DFT results

Q: What does GGA-PBEsol give for trigonal Ca₂ZnTe₃ (P-3m1)?
A: The theoretical smallest direct gap is 1.306 eV.

Task: estimate the mTASK result for half-Heusler HfPtGe.
Answer: hole eff. mass (directional harmonic avg.) 0.272 m0

Task: estimate the r²SCAN result for monoclinic CaZrSn₂O₇ (C2).
Answer: E_f -2.51 eV per atom

Task: estimate the PET-OMat-S (machine-learned potential) result for ScSi2NbO8 (I-4m2).
Answer: bulk elastic modulus 207 GPa

Q: What does r²SCAN give for trigonal Ir₂Zn₃ (P-3m1)?
A: The mass density is 12.37 g cm⁻³, the mean nearest-neighbour (NN) spacing is 2.505 Å, the unit-cell parameter a is 4.216 Å, the c-axis length is 5.066 Å and the mean distance between the Zn site and its first-shell neighbors is 2.736 Å.

Q: What does r²SCAN give for tetragonal ordered MgS₀.₂Se₀.₈ (I4/mmm) (+1.5% biaxial strain in the (001) plane)?
A: The static k value is 23.9.

Q: What does r²SCAN give for Y2SH4 (R-3m)?
A: The wavenumber of the lowest-lying optical phonon at the Brillouin zone centre (negative if imaginary) is 113.6 cm-1, the average high-frequency dielectric constant is 6.988 and the directionally averaged long-wavelength refractive index is 2.643.

Task: estimate the r2SCAN+SOC result for hexagonal Ti₄AuSnC₂ (P-6m2) (on the lattice of V4AuSnC2).
Answer: density of states within about 0.2 eV of the Fermi energy 0.548 states/eV per atom

Q: What does GGA-PBEsol give for L12 AgCu₃ (Pm-3m)?
A: The polycrystalline shear modulus in the Voigt-Reuss-Hill approximation is 51.10 GPa, the Hill Young's modulus EH is 137.7 GPa, the C11 is 186.8 GPa, the C12 is 131.9 GPa, the C44 is 77.34 GPa and the VRH Poisson's ratio is 0.347.

Q: What does GGA-PBEsol give for tetragonal ordered Mg₀.₅Zn₀.₅Se (I-42d)?
A: The bulk elastic modulus is 56 GPa.

Q: What does PET-MAD-S 1.6 (machine-learned potential) give for monoclinic Li₂ThPbSe₄ (P2/m)?
A: The E_f is -1.47 eV per atom.

Q: What does AM05 give for Hf2Ag (I4/mmm)?
A: The volume per atom is 19.8 A^3/atom.

Task: estimate the r²SCAN result for cubic BaY₂O₄ (Fd-3m) (remark: without LO-TO splitting).
Answer: highest-frequency Γ mode without LO–TO splitting 565 cm-1

Task: estimate the GGA-PBEsol result for hexagonal ZrNb₅N₆ (P-6m2).
Answer: volume per atom 10.6 A^3/atom

Q: What does HSE give for cubic CaIn₃ (Pm-3m) (remark: doubtful)?
A: The average band velocity magnitude at EF is 9.293 10⁵ m/s.

Q: What does HSE06+D3(BJ) give for monoclinic PtClBr₃ (Cc)?
A: The E_f is -0.51 eV per atom.

Q: What does r²SCAN give for Mo3WN4 (P-6m2) (-1.6% uniaxial strain along [11-20]) (remark: without LO-TO splitting)?
A: The highest-frequency Γ mode without LO–TO splitting is 609 cm-1.

Q: What does PET-OMAD-S (machine-learned potential) give for orthorhombic NbW₃ (Immm)?
A: The Debye temperature from elastic constants is 320.9 K.

Task: estimate the PBEsol+D3(BJ) result for tetragonal NaLiS (P4/nmm).
Answer: volume per atom 16.3 A^3/atom

Q: What does HSE give for monoclinic ScGe₂SbSeS₄ (Cm)?
A: The theoretical VBM–CBM gap is 1.14 eV.

Q: What does r²SCAN give for tetragonal ordered IrGa₀.₅Al₀.₅ (P4/mmm) (remark: without LO-TO splitting)?
A: The highest-frequency Γ mode without LO–TO splitting is 371 cm-1.

Task: estimate the HSE result for trigonal SrMgAu₂Al₂ (P-3m1).
Answer: wavenumber of the lowest-lying optical phonon at the Brillouin zone centre (negative if imaginary) 61.06 cm-1

Q: What does HSE give for tetragonal BaCa₂LaAu (P4/mmm)?
A: The density of states within about 0.2 eV of the Fermi energy is 0.839 states/eV per atom.

Task: estimate the HSE result for tetragonal FeSb₂ (I4/mcm) (remark: without LO-TO splitting).
Answer: highest-frequency Γ mode without LO–TO splitting 173 cm-1
In experiments on FeSb2 (orthorhombic Pnnm), the highest zone-centre phonon is 269.1 cm⁻¹ (single crystal, 295 K, infrared reflectance).

Q: What does HSE give for cubic GaNbO₄ (F-43m)?
A: The VRH Poisson's ratio is 0.409, the longitudinal wave speed cL in a polycrystal is 6.947 km s⁻¹, the transverse elastic wave velocity in the polycrystal is 2.722 km s⁻¹ and the Debye temperature from elastic constants is 314.9 K.

Task: estimate the GGA-PBEsol result for cubic LaYGaSi (F-43m).
Answer: direction-averaged ρλ 16.19 10⁻¹⁶ Ω m²

Task: estimate the HSE result for orthorhombic NbCo₂B₂ (Fmmm).
Answer: density of states within about 0.4 eV of the Fermi energy 0.336 states/eV per atom

Q: What does PBEsol+SOC give for tetragonal Y₃CoNi₂ (P4/mmm)?
A: The net magnetic moment μ is 0.08 μ_B/atom.

Task: estimate the r²SCAN result for rhombohedral YCd₂SbO₆ (R3).
Answer: E_f -2.09 eV per atom

Q: What does r²SCAN give for MgZn2O3 (P3m1) (+1% biaxial strain in the (0001) plane)?
A: The volume per atom is 12.0 A^3/atom.

Task: estimate the PET-OMat-S (machine-learned potential) result for tetragonal Rb₂ZnCl₄ (I4/mmm).
Answer: wavenumber of the lowest-lying optical phonon at the Brillouin zone centre (negative if imaginary) 18.81 cm-1

Task: estimate the PBEsol on HSE06 bands+SOC result for wurtzite ZnTe (P63mc) (at 0.5 GPa).
Answer: orientation-averaged electron mobility at 300 K 1218 cm² V⁻¹ s⁻¹, electron mobility perpendicular to the c axis at 300 K 1134 cm² V⁻¹ s⁻¹, 300 K electron mobility along the crystallographic c-axis 1385 cm² V⁻¹ s⁻¹, hole mobility at 300 K averaged over x, y and z 161.5 cm² V⁻¹ s⁻¹, basal-plane hole mobility at 300 K 194.3 cm² V⁻¹ s⁻¹ and hole drift mobility μp (∥ c, T = 300 K) 95.86 cm² V⁻¹ s⁻¹
Experimentally, ZnTe (F-43m) has a hole mobility of 0.01 m²/(V s), or 100 cm²/(V s) (300 K, p-type). Experimentally, ZnTe (F-43m) at ambient pressure has an electron mobility of 340 cm²/(V s) (298 K) and a hole mobility of 100 cm²/(V s) (298 K). Experimentally, ZnTe (phase not stated) has an electron mobility of 340 cm²/(V s) (298 K, measured on illuminated samples). Experimentally, ZnTe (zinc blende, F-43m) at ambient pressure has a hole mobility of 100 cm²/(V s) (approximate). Experimentally, ZnTe (zincblende, F-43m) at ambient pressure has an electron mobility of 340 cm²/(V s) (300 K, intrinsic).